Calculated properties

| Formula | Symmetry | System | Theory | Volume [A^3/atom] | measured |
|---|---|---|---|---|---|
| rhombohedral MoNiSi₄ | No. 166 | at a pressure of 2.5 GPa | GGA-PBE | 14.4 | - |
| PtTe2 | P-3m1 | +3% uniaxial strain along [0001] | r2SCAN+rVV10 | 25.6 | unstrained PtTe2 (P-3m1): volume 24.43 Å³/atom (diffraction) |
| orthorhombic CoRhPt₂Cu₂ | No. 25 | - | PET-OMat-S (machine-learned potential) | 13.5 | - |
| wurtzite GaN | - | - | SCAN | 11.7 | volume 11.52 Å³/atom (diffraction) |
| trigonal Sn₂Si | No. 156 | - | DFT-LDA | 28.6 | - |
| monoclinic VWS₄ | No. 14 | at a pressure of 5 GPa | MACE-MPA-0 (machine-learned potential) | 15.9 | - |
| orthorhombic RbB₃C₅ | No. 38 | - | GGA-PBE | 15.5 | - |
| B2 ZnY | - | - | GGA-PBE | 22.9 | volume 22.90 Å³/atom (diffraction) |
| trigonal CoNiAl | No. 156 | (101̄0) in-plane biaxial strain of -2.25% | EAM (force field) | 11.4 | - |
| tetragonal Li₂TaNbO₆ | No. 83 | at a pressure of 10 GPa | MACE-MPA-0 (machine-learned potential) | 11.0 | - |
| tetragonal CsLiPb₂Cl₆ | No. 123 | at a pressure of 6 GPa | DFT-LDA | 27.6 | - |
| tetragonal Pb₂CGe | No. 115 | - | GGA-PBEsol | 24.7 | - |